According to PET-OMAD-S (machine-learned potential), PbHg2SSe2 (P-3m1) has a softest optical mode frequency at q = 0 (negative if unstable) of -94.98 cm-1. At the PET-MAD-S 1.6 (machine-learned potential) level, trigonal SnGe6C (P3m1) (+3% [0001] uniaxial strain) shows an energy relative to the unstrained structure of 8.955 meV per atom and an applied uniaxial stress (σ > 0 for tension) of 4.377 GPa. At the DFT-PBEsol level, monoclinic Sn5C3 (Cm) shows a formation enthalpy of 0.91 eV atom⁻¹. According to DFT-PBE, trigonal ordered Al0.5In0.5N (P3m1) has a crystal density of 5.319 g/cm³, an avg. NN distance r_NN of 1.967 Å, a cell length a of 3.336 Å, a lattice parameter c of 5.499 Å and an average distance from the In site to its 4 nearest neighbors of 2.137 Å. When MnS2 (pyrite, Pa-3) is measured, the ordered moment is 5 μB (for Mn). According to DFT (LDA), orthorhombic MnS2 (Pnma) has a DOS near E_F (about ±0.4 eV) of 0.566 states/eV per atom and a largest local spin magnetic moment μ_spin of 1.891 μB. At the PBE+U level, tetragonal Rb2FeV2O7 (P-42_1m) shows a calculated lowest unoccupied minus highest occupied band energy on the Brillouin-zone sampling grid (can exceed the band gap, 0 if smaller than 0.1 eV) of 2.34 eV. At the PET-MAD-S 1.6 (machine-learned potential) level, monoclinic ordered W0.5Mo0.5Si2 (C2/m) shows a mean atomic volume of 13.3 Å³ per atom. At the DFT-PBE level, rhombohedral ordered Mg0.5Cd0.5Si0.5Ge0.5O3 (R3) ((0001) plane strained biaxially by +1.5%) shows an average electron effective mass of 0.29 m_0. At the DFT-r2SCAN level, RuNiCuAl3 (Amm2) shows a mean atomic volume of 12.6 Å³ per atom. At the DFT-PBEsol level, rhombohedral ordered CdSe0.5Te0.5 (R3m) shows a softest optical mode frequency at q = 0 (negative if unstable) of 30.12 cm-1. According to PET-OMat-S (machine-learned potential), monoclinic Co2Pd4Ge2Si (Pm) has a Hill-averaged shear modulus G_H of 42.73 GPa and an E_VRH of 117.1 GPa. In the lab, TaN (P6/mmm) shows a volume of 11.28 Å³/atom (diffraction). At the DFT-PBE level, rock-salt TaN shows a mean atomic volume of 10.8 Å³ per atom.